Computed values

According to DFT-PBEsol, Sc2OsZn (Fm-3m) has an electron-phonon resistivity at room temperature along the direction of highest conductivity of 15.26 μΩ cm, a ratio of the largest to the smallest principal resistivity of 1.00, a phonon contribution to the electrical resistivity at 77 K (Ziman formula) of 2.31 μΩ cm, a phonon-limited TCR at room temperature of 0.37 % per K, a τ_Drude(300 K) of 15.7 fs and a PBEsol plasma energy of 4.51 eV.
According to r²SCAN+D4, As₂O₃Te₂Cl₈ (P-43m) has a density of 2.73 g cm⁻³.
At the the Bethe-Salpeter equation (on r²SCAN's bands) level, vacancy-ordered double perovskite Cs₂ZrBr₆ shows a total oscillator strength f_tot of the first bright exciton of 1.44 per nm³, an exciton singlet–triplet splitting of 179.1 meV, an oscillator strength of the first bright exciton along its strongest polarization direction of 1.4 per nm³, a BSE binding energy of the lowest singlet exciton of 1.415 eV and a splitting between the lowest singlet exciton and the first bright exciton of 337 meV.
At the DFT (LDA) level, L12 TaRh₃ shows an absorption length at 30.4 nm (TDDFT) of 8.4 nm, an absorption length at 58.4 nm (TDDFT) of 4.6 nm, a TD-DFT reflectivity R at λ = 30.4 nm of 2.57 % and a TD-DFT reflectivity R at λ = 58.4 nm of 27.3 %.
According to DFT-r2SCAN, Ca4Ti3O10 (Pbca) has a high-frequency dielectric constant ε∞ of 5.08, a minimum optical phonon frequency at q = 0 of 44 cm^-1, a highest optical phonon frequency for q → 0 including the nonanalytic term of 807 cm^-1 and a mean infrared-active phonon frequency of 65 cm^-1.
According to isotropic Eliashberg theory in PBEsol, LaAgCd (P-62m) has an isotropic Migdal–Eliashberg critical temperature of 2.0 K.
At the DFT-r2SCAN level, TaVH2 (P2/m) shows a cell volume per atom of 9 Å³/atom.
According to DFT-HSE06, RbNa3TiS4 (P-43m) has a formation energy of -1.4 eV atom⁻¹.
At the r²SCAN, from the optical spectrum level, Sr₂GaSn (Amm2) (wavelength: 633, thickness: 10) shows a free-carrier plasma energy of 2.17 eV.
According to DFT-r2SCAN, Zr₃Tc₃BeSi₂ (P-62m) has a net spin moment of 0.0 μB per atom.
According to r²SCAN+rVV10, Tl₂ZrF₆ (P-3m1) has a theoretical Eg of 5.3 eV.
According to r²SCAN+rVV10, Na₄CuAuAs₂ (Pmma) has a me* of 0.18 m_e.
According to DFT-r2SCAN, Yb₂GaGe₂ (P4/mbm) has a G-modulus of 42 GPa and a Young's modulus E of 104 GPa.
At the DFT-r2SCAN level, rock-salt ThC (Fm-3m) shows a cell volume per atom of 19 Å³/atom.
According to DFT-r2SCAN, ZrTa₂Tc₃ (P4/mmm) has a density of 12.56 g cm⁻³, an E_coh per atom of 7.26 eV atom⁻¹ and a N(EF) of 0.463 per eV per atom.
According to DFT-PBE, ZrCl₃ (P6₃/mcm) has a cell volume per atom of 34 Å³/atom. In the lab, ZrCl3 (C2/m) shows a volume of 40.84 Å³/atom (diffraction).